First-principles data

PET-OMat-S (machine-learned potential) predicts that delta-TiH2 (space group Fm-3m, #225) (-2.25% biaxial strain in the (110) plane) has a volume per atom of 7.1 Å3/atom. Measurements on unstrained TiH2 (Fm-3m) find a volume of 7.25 Å³/atom (diffraction).
LAK predicts that LaBi2 (space group Cmce, #64) has a volume per atom of 35.9 Å3/atom.
MACE-MPA-0 (machine-learned potential) predicts that Y4P2O3 (space group P-6m2) has a volume per atom of 18.5 Å3/atom.
PET-MAD-S 1.6 (machine-learned potential) predicts that Pb4TeSe3 (space group Pm-3m) has a volume per atom of 31.1 Å3/atom.
PET-OMat-S (machine-learned potential) gives Zn3S2Se (space group Cc, #9) a volume per atom of 21.3 Å3/atom.
PET-OMAD-S (machine-learned potential) gives gamma-H2CdO2 a volume per atom of 9.8 Å3/atom. Experiment gives it a volume of 9.85 Å³/atom (diffraction).
MACE-MPA-0 (machine-learned potential) gives Sn2Ge5Si5 (space group P3m1) (+1% uniaxial strain along [11-20]) a volume per atom of 24.0 Å3/atom.
PBEsol predicts that Ba3Sr3Mn2N6 (space group P-6, #174) (+3% biaxial strain in the (0001) plane) has a volume per atom of 21.4 Å3/atom.